compound	space group	system	functional	V/N [Å³/atom]	expt.
BeHfSi	P63/mmc	-	PBEsol	13.8	-
α-boron suboxide	-	-1% biaxial strain in the (0001) plane	LAK	7.3	unstrained B6O (R-3m): volume = 7.37 Å³/atom (diffraction)
NbFeAs	F-43m	-	PBEsol	14.9	-
NbCu2Al	Fm-3m	-	LDA	13.4	-
InAl3As4	P-43m	-	LDA	23.6	-
Al	Fm-3m	at 10 GPa	r²SCAN	14.6	Al (Fm-3m) at ambient pressure: volume = 16.60 Å³/atom (diffraction)
wurtzite aluminum nitride	P63mc	-	PBE	10.7	volume = 10.43 Å³/atom (diffraction)
BaPb2As2	P-3m1	-	PET-MAD-S 1.6 (machine-learned potential)	32.8	-
NbSiAs	P4/nmm	-1.2% biaxial strain in the (001) plane	PBEsol	15.6	unstrained NbSiAs (P4/nmm): volume = 16.04 Å³/atom (diffraction)
B2 PdCa	-	-	PBEsol	20.9	-
rock-salt strontium oxide	Fm-3m	-	LDA	16.3	volume = 17.01 Å³/atom (diffraction)
GaBP2	P-4m2	-	PET-OMat-S (machine-learned potential)	15.9	-
SrCdO2	P4/mmm	-	PET-OMAD-S (machine-learned potential)	14.8	-
rock-salt lithium chloride	Fm-3m	-	PBE	17.1	volume = 17.00 Å³/atom (diffraction)
ScGaN2	R-3m	+1% biaxial strain in the (0001) plane	PBE	10.8	-
GaBNP	P3m1	-	PBE	12.1	-
Zr3CN2	P-3m1	-	r²SCAN	12.4	-
rock-salt cesium bromide	Fm-3m	-	PBEsol	46.4	-
cubic indium phosphide	F-43m	-0.75% biaxial strain in the (111) plane	PBEsol	25.2	unstrained InP (F-43m): volume = 25.03 Å³/atom (diffraction)
hexagonal close-packed zirconium	-	+1% biaxial strain in the (0001) plane	EAM (force field)	23.7	unstrained Zr (P63/mmc): volume = 23.28 Å³/atom (diffraction)
zinc-blende cadmium sulfide	-	at 6 GPa	PBEsol	22.9	CdS (F-43m) at ambient pressure: volume = 24.81 Å³/atom (diffraction)
Na4MgZn3As4	I-42m	-	PBEsol	20.6	-
CaCN2	R-3m	at 20 GPa	PBEsol	11.7	CaCN2 (R-3m) at ambient pressure: volume = 14.54 Å³/atom (diffraction)
zinc-blende aluminum antimonide	-	+1.5% uniaxial strain along [110]	SevenNet-0 (machine-learned potential)	30.4	unstrained AlSb (F-43m): volume = 28.86 Å³/atom (diffraction)
GaBPSb	P3m1	-4.5% uniaxial strain along [0001]	MACE-MPA-0 (machine-learned potential)	19.3	-
β-tin silicon	I41/amd	-	LDA	14.9	Si (Fd-3m): volume = 20.02 Å³/atom (298 K, diffraction)
InAuCuSb	P3m1	-	r²SCAN	20.7	-
cubic zinc selenide	-	-2% biaxial strain in the (001) plane	PBE	23.2	unstrained ZnSe (F-43m): volume = 22.55 Å³/atom (diffraction)
Cd2SeTe	R3m	-	r²SCAN	32.1	-
Ru3Ir	P-6m2	-	PBEsol	13.5	-
potassium tetrabromoplatinate(II)	P4/mmm	-	PBEsol	33.2	-
V2MoB6	R-3m	-	PET-OMAD-S (machine-learned potential)	8.0	-